Simulation summary

Ca4NSbBr2 (I-4m2), under 2 GPa pressure by PET-OMAD-S (machine-learned potential) → volume 24.6 A^3/atom
Ni2GaAs (Pmc21) by GGA-PBE → volume 13.8 A^3/atom
B2 CuY by r²SCAN → volume 20.9 A^3/atom
In4AsSb3 (R3m) by GGA-PBE → volume 35.1 A^3/atom
zinc-blende aluminium antimonide, [110] axis strained uniaxially by -1.6% by PET-MAD-S 1.6 (machine-learned potential) → volume 29.3 A^3/atom; vs experiment: unstrained AlSb (F-43m): volume = 28.86 Å³/atom (diffraction)
Sn3SiC4 (P-43m), (001) in-plane biaxial strain of +1.2% by PET-OMat-S (machine-learned potential) → volume 14.9 A^3/atom
ZrSnS4 (Cmmm) by GGA-PBE → volume 24.1 A^3/atom
diantimony tritelluride (R-3m) by SevenNet-0+D3(BJ) (machine-learned potential) → volume 31.3 A^3/atom; vs experiment: volume = 31.24 Å³/atom (diffraction)
Co3Ni2Si10 (Immm) by PET-OMat-S (machine-learned potential) → volume 12.9 A^3/atom
Zr2MoCN2 (P3m1) by PET-MAD-S 1.6 (machine-learned potential) → volume 11.7 A^3/atom
rock-salt HfC (Fm-3m), +1% biaxial strain in the (110) plane by PET-MAD-S 1.6 (machine-learned potential) → volume 12.7 A^3/atom
cubic barium metatitanate by PBEsol+U → volume 13.0 A^3/atom; vs experiment: volume = 13.14 Å³/atom (298 K, diffraction)
SnCuCaO4 (I4mm) by GGA-PBE → volume 12.5 A^3/atom
ZnInNaO2 (I4mm), under 7.5 GPa pressure by SevenNet-l3i5 (machine-learned potential) → volume 13.5 A^3/atom
elemental rhodium (Fm-3m) by GGA-PBEsol → volume 13.5 A^3/atom; vs experiment: volume = 13.75 Å³/atom (diffraction)
AlTaO4 (P-4m2) by GGA-PBE → volume 10.0 A^3/atom; vs experiment: AlTaO4 (C2/m): volume = 11.73 Å³/atom (diffraction)
Ti2CaBaO6 (Amm2), (001) in-plane biaxial strain of -1% by rigid-ion Morse (force field) (remark: doubtful) → volume 11.9 A^3/atom
HfSnSiO6 (P2), [010] axis strained uniaxially by -1.5% by LDA → volume 19.6 A^3/atom
Pt3PbCaO8 (R3m), [11-20] axis strained uniaxially by -1.5% by LDA → volume 13.4 A^3/atom
rhombohedral nickel monoselenide by GGA-PBEsol → volume 15.3 A^3/atom; vs experiment: NiSe (P63/mmc): volume = 15.51 Å³/atom (diffraction)
cadmium germanium diarsenide (Fdd2) by SevenNet-l3i5 (machine-learned potential) → volume 26.4 A^3/atom
SnSi5C4Ge2 (R3) by r²SCAN → volume 14.3 A^3/atom
NbTa4C5 (P-6m2) by GGA-PBEsol → volume 11.3 A^3/atom
triiron silicide (Pm-3m) by GGA-PBE → volume 11.4 A^3/atom; vs experiment: Fe3Si (Fm-3m): volume = 11.24 Å³/atom (diffraction)